Calculated properties

Crystal & Symmetry & Functional & Remark & Result & experiment \\
\hline
Bi$_{6}$SeO$_{12}$ & R-3, no. 148 & DFT-HSE06 & - & calculated direct gap E$_{g}$^dir 3.25 eV & - \\
KTmZrSe4 & Pnma & DFT-HSE06 & 4f levels left out & calculated direct gap E$_{g}$^dir 1.52 eV & - \\
AlYSr$_{4}$O$_{6}$Cl$_{2}$ & Pmma, no. 51 & r²SCAN+rVV10 & - & calculated direct gap E$_{g}$^dir 4.31 eV & - \\
TaZrAlO$_{6}$ & P321, no. 150 & DFT-HSE06 & - & calculated direct gap E$_{g}$^dir 5.47 eV & - \\
B12H12Zn & C2/c & DFT-HSE06 & - & calculated direct gap E$_{g}$^dir 5.81 eV & - \\
IrTaSi & F-43m, no. 216 & DFT-HSE06 & - & calculated direct gap E$_{g}$^dir 2.24 eV; calculated electronic band gap E$_{g}$ with SOC included 1.42 eV & - \\
GaAcN$_{2}$ & P4/nmm, no. 129 & DFT-HSE06 & - & calculated direct gap E$_{g}$^dir 1.66 eV; calculated electronic band gap E$_{g}$ with SOC included 0.55 eV & - \\
BaTb2O4 & C2/m & DFT-HSE06 & 4f levels left out & calculated direct gap E$_{g}$^dir 4.61 eV & - \\
YClF$_{2}$ & Cmcm, no. 63 & HSE06+D3 & - & calculated direct gap E$_{g}$^dir 6.66 eV; calculated electronic band gap E$_{g}$ with SOC included 6.65 eV; ρ 3.47 g/cc; formation energy with respect to competing phases 46 meV atom⁻¹ & - \\
Li$_{18}$As$_{6}$O$_{25}$ & P1, no. 1 & DFT-HSE06 & - & calculated direct gap E$_{g}$^dir 5.36 eV; calculated electronic band gap E$_{g}$ with SOC included 5.31 eV & - \\
ReMnO$_{5}$ & C2/c, no. 15 & DFT-r2SCAN & - & calculated direct gap E$_{g}$^dir 1.19 eV & - \\
chalcopyrite ZnSiP$_{2}$ & - & DFT-HSE06 & - & calculated direct gap E$_{g}$^dir 1.98 eV & smallest direct gap = 2.96 eV (chalcopyrite, 298 K, at Gamma) \\
pyrochlore Mn$_{2}$Y$_{2}$O$_{7}$ & - & DFT-HSE06 & - & calculated direct gap E$_{g}$^dir 2.71 eV; calculated electronic band gap E$_{g}$ with SOC included 2.70 eV & - \\
GaZn$_{2}$S$_{3}$I & Pnma, no. 62 & HSE06+D3 & - & calculated direct gap E$_{g}$^dir 2.92 eV; calculated electronic band gap E$_{g}$ with SOC included 2.81 eV; ρ 4.42 g/cc; formation energy with respect to competing phases 92 meV atom⁻¹ & - \\
BaK$_{2}$OTe & Imma, no. 74 & HSE06+D3 & - & calculated direct gap E$_{g}$^dir 2.84 eV; calculated electronic band gap E$_{g}$ with SOC included 2.78 eV; ρ 4.20 g/cc; formation energy with respect to competing phases 59 meV atom⁻¹ & - \\
Hf1 N1 Nb1 O3 & P$\bar{1}$ & DFT-HSE06 & - & calculated direct gap E$_{g}$^dir 3.38 eV & - \\
Zr$_{5}$Ca$_{3}$O$_{13}$ & P-1, no. 2 & DFT-r2SCAN & - & calculated direct gap E$_{g}$^dir 4.65 eV & - \\
Sn$_{2}$MgPbLi$_{2}$O$_{8}$ & P4$_{3}$2$_{1}$2, no. 96 & DFT-HSE06 & - & calculated direct gap E$_{g}$^dir 3.48 eV & - \\
M-TaYO$_{4}$ & C2/c, no. 15 & DFT-HSE06 & - & calculated direct gap E$_{g}$^dir 5.87 eV & optical gap = 5.0 eV (single crystal, absorption edge from Tauc plots of polarized transmittance) \\
Cd$_{2}$Ca$_{3}$O$_{5}$ & Immm, no. 71 & DFT-HSE06 & - & calculated direct gap E$_{g}$^dir 3.75 eV & - \\
Cu$_{2}$SiSeS$_{2}$ & Cmc2$_{1}$, no. 36 & HSE06+D3 & - & calculated direct gap E$_{g}$^dir 2.58 eV; calculated electronic band gap E$_{g}$ with SOC included 2.30 eV; ρ 4.57 g/cc; formation energy with respect to competing phases 11 meV atom⁻¹ & - \\
alpha-MoO$_{3}$ & - & DFT-HSE06 & - & calculated direct gap E$_{g}$^dir 4.28 eV & MoO3 (orthorhombic alpha-MoO3, Pnma): smallest direct gap = 3.2 eV (nanostructure, diffuse reflectance spectroscopy) \\
B2AsP & P3m1 & DFT-HSE06 & - & calculated direct gap E$_{g}$^dir 3.30 eV; calculated electronic band gap E$_{g}$ with SOC included 1.62 eV & - \\
SiC$_{2}$N$_{4}$ & I4$_{1}$22, no. 98 & DFT-HSE06 & - & calculated direct gap E$_{g}$^dir 5.47 eV & - \\